DFT results

We ran DFT-HSE06 on CaMn2F6 (space group Immm) and found that its computed least direct gap is 5.87 eV. We ran DFT-PBE on W3BeB (space group P4/nmm) and found that its formation energy is -0.16 eV/atom. We ran PBE+D3 on Si5N2Te2Cl10 (space group #1) and found that its volume is 29.2 Å³/atom. In experiments on ZrBaN2 (P4/nmm), the smallest direct gap is 1.99 eV (298 K, diffuse reflectance). We ran DFT-PBE on ZrBaN2 (space group #129) and found that its computed least direct gap is 1.08 eV.